DFT results

rhombohedral AgCu [R-3m] (+0.75% uniaxial strain along [0001]) was studied in DFT (r2SCAN), where its volume per atom equals 14.6 Å³ per atom. orthorhombic AgC4N3 [Ima2] (+0.8% biaxial strain in the (010) plane) was studied in PBEsol+D3(BJ), where its calculated smallest direct gap equals 3.430 eV. Within r2SCAN+D3(BJ)+SOC, trigonal FeNiSe [P-3m1] is found to have a calculated band-gap energy of 0.00 eV. cubic CsPbCl3 [Pm-3m] (-3% biaxial strain in the (001) plane) was studied in MACE-MPA-0 (machine-learned potential) (remark: without LO-TO splitting), where its highest Γ-point phonon frequency equals 155 1/cm. Within SCAN+rVV10, trigonal NbSn2S2Se4 [P3m1] (+2.4% biaxial strain in the (0001) plane) is found to have a density of states within about 0.2 eV of the Fermi energy of 0.556 states/eV per atom and a direction-averaged in-plane stress σ_ip (positive for tension) of 2.792 GPa. Within mBEEF, Ga2Al6N4Sb3As [Cm] (+4.5% uniaxial strain along [010]) is found to have a density of states within about 0.4 eV of the Fermi energy of 0.168 states/eV per atom. tetragonal AuIn8 [I4/mmm] was studied in DFT (PBEsol), where its a-axis length equals 9.814 angstrom, its c-axis lattice parameter equals 4.466 angstrom, its mass density equals 8.613 g/cm3 and its average nearest-neighbor distance ⟨d_NN⟩ equals 3.146 angstrom. Within DFT (PBEsol), UAsSe [P4/nmm] is found to have an elastic constant C13 of 51.62 GPa, an elastic constant C33 of 148.3 GPa, an elastic constant C44 of 56.27 GPa, a largest local magnetic moment (spin contribution) of 1.977 μ_B, a Hill-averaged Poisson ratio of 0.270 and a longitudinal sound speed in the polycrystalline material of 4.034 km/s. Experimentally, UAsSe (P4/nmm) has an ordered moment of 1.5 μB (ZrSiS type, for U). rhombohedral Li2CaAg2As2 [R-3m] was studied in DFT (PBEsol), where its formation energy per atom equals -0.63 eV per atom. hexagonal MnCo3 [P63/mmc] (-2% biaxial strain in the (0001) plane) was studied in BEEF-vdW, where its total magnetic moment per atom equals 0.47 μB/atom. When unstrained Co0.75Mn0.25 (alloy, Fm-3m) is measured, the saturation moment per atom is 0.5 μB (magnetisation). trigonal Cd5HgS5Te [P3m1] was studied in MACE-MPA-0 (machine-learned potential), where its compression modulus equals 45 GPa. Within DFT (PBEsol), tetragonal BaAuP [I-4m2] is found to have a density of states within about 0.2 eV of the Fermi energy of 0.163 states/eV per atom, a G_Hill of 31.20 GPa, an isotropic Young's modulus in the Voigt–Reuss–Hill (VRH) scheme of 81.03 GPa, an elastic constant C11 of 107.6 GPa, an elastic constant C12 of 45.63 GPa and an elastic constant C13 of 40.91 GPa. Within DFT (r2SCAN), InGaP2 [P3m1] (-1.5% biaxial strain in the (0001) plane) is found to have an a-axis length of 3.941 angstrom, a c-axis lattice parameter of 6.664 angstrom, a mass density of 4.567 g/cm3, an average nearest-neighbor distance ⟨d_NN⟩ of 2.399 angstrom, a shortest bond length from In to its first coordination sphere of 2.484 angstrom and a maximum first-shell bond length around indium of 2.550 angstrom. Within EAM (force field), tetragonal TiAg [P4/mmm] is found to have a relative energy vs. R-3m ordering of 23.68 meV/atom. Within HSE06+D3, triclinic C7H8O2Te [P-1] (+0.75% uniaxial strain along [010]) is found to have a volume per atom of 11.1 Å³ per atom. trigonal KGeBiI6 [P312] was studied in DFT (PBEsol) (remark: without LO-TO splitting), where its highest Γ-point phonon frequency equals 149 1/cm. Within PET-OMat-S (machine-learned potential), Ti3ZrBi2P2 [P3m1] (on the lattice of Hf3ZrBi2P2) is found to have a compression modulus of 64 GPa. Within r2SCAN+SOC, tetragonal Ta5W4Mo [P4/mmm] (+1.5% uniaxial strain along [110]) is found to have a density of states within about 0.2 eV of the Fermi energy of 0.691 states/eV per atom. Mg3MoN4 [Pmn21] (+1.5% biaxial strain in the (010) plane, other dimensions held) was studied in DSH, where its calculated smallest direct gap equals 5.096 eV. Within DFT (r2SCAN), monoclinic CaLa3Pt2Si2 [Cm] is found to have a mass density of 7.364 g/cm3, an average nearest-neighbor distance ⟨d_NN⟩ of 2.778 angstrom, an a-axis length of 11.44 angstrom, a b-axis lattice constant of 8.719 angstrom, a c-axis lattice parameter of 8.912 angstrom and a ∠(a, c) of the conventional cell of 113.6 °. monoclinic Fe2Co3In [C2/m] was studied in PET-OMat-S (machine-learned potential), where its compression modulus equals 148 GPa. Within hybrid DFT (HSE06), tetragonal Rb2HfClBr5 [I4mm] (remark: doubtful: two programs disagree under PBEsol) is found to have a harmonic mean of the directional hole effective masses of 1.292 m_e. tetragonal V5Ru4Co [P4/mmm] was studied in DFT (r2SCAN), where its volume per atom equals 13.2 Å³ per atom. Co2Pd2Cu3 [Imm2] (+1% uniaxial strain along [100]) was studied in DFT (r2SCAN), where its volume per atom equals 12.6 Å³ per atom.